Computed values

Q: What does DFT-PBEsol give for GaFeMnW (P4_222) (at 5 GPa)?
A: The volume is 12.1 Å³/atom.

Q: What does MACE-MPA-0+D3(BJ) (machine-learned potential) give for AlGaN2 (P3m1) (-1.2% uniaxial strain along [0001])?
A: The energy relative to the unstrained cell is 1.640 meV/atom and the uniaxial stress, positive in tension is -3.908 GPa.

Task: estimate the HSE06+D3(BJ) result for V3S3Se2Te (P3m1) (remark: doubtful: it includes the strain energy of another functional's geometry).
Answer: formation energy -0.89 eV/atom

Q: What does DFT (r2SCAN) give for Rh2CoNiAl4 (R-3m) (on the lattice of Rh2CoPtAl4)?
A: The density of states within about 0.2 eV of the Fermi level is 0.282 states/eV per atom, the spin polarisation near the Fermi level is 37.43 % and the largest spin moment on one atom is 1.268 μB.

Task: estimate the DFT (r2SCAN) result for ScTaO4 (P21).
Answer: lattice constant a 5.022 Å, lattice constant b 5.069 Å, lattice constant c 5.233 Å, density 7.328 g/cm³, mean distance to the nearest neighbour 2.016 Å and β of the conventional cell 99.50 °

Task: estimate the PET-OMat-S (machine-learned potential) result for SnPd3 (Fm-3m) (at the lattice parameters of Ni3Sn).
Answer: elastic constant C11 450.7 GPa, elastic constant C12 480.9 GPa and elastic constant C44 221.9 GPa

Task: estimate the optB88-vdW result for CdCl2 (R-3m).
Answer: volume 25.3 Å³/atom
In the lab, it shows a volume of 24.94 Å³/atom (diffraction).

Q: What does DFT (r2SCAN) give for VNaBr6 (F-43m)?
A: The median energy of the optical transitions is 1.184 eV.

Q: What does LAK give for Hf2TeSe6 (P-31m) (remark: doubtful: it includes the strain energy of another functional's geometry)?
A: The formation energy is -0.93 eV/atom.

Task: estimate the hybrid DFT (HSE06) result for AlLiS2 (I-42d) (remark: without LO-TO splitting).
Answer: highest zone-center phonon frequency 443 cm-1

Task: estimate the DFT (r2SCAN) result for TiCo2Si2 (I4/mmm) (at the lattice parameters of Co2HfSi2).
Answer: density of states within about 0.2 eV of the Fermi level 0.525 states/eV per atom

Q: What does MACE-MPA-0 (machine-learned potential) give for GaCd2AgO4 (Ama2)?
A: The formation energy is -1.19 eV/atom.

Task: estimate the DFT-PBEsol result for ordered Ga1.75Al0.25NP (P3m1).
Answer: volume 15.5 Å³/atom

Task: estimate the MGGAC result for SiC (P3m1) ((11-20) in-plane biaxial strain of +2%, no out-of-plane cell relaxation).
Answer: mean electron effective mass 0.36 m_e
In the lab, unstrained SiC (phase not stated) shows an electron mass of 0.6 m_e (mean value).

Q: What does DFT (r2SCAN) give for Pd4Pt2Cu2Ru (Imm2)?
A: The net magnetic moment is 0.42 μB/atom.

Q: What does DFT (r2SCAN) give for Na2SeS (P63mc) (+1.6% biaxial strain in the (10-10) plane, other dimensions held)?
A: The hole mass (harmonic mean over directions) is 0.854 m_e, the energy relative to the unstrained cell is 2.033 meV/atom and the mean in-plane stress, positive in tension is 0.863 GPa.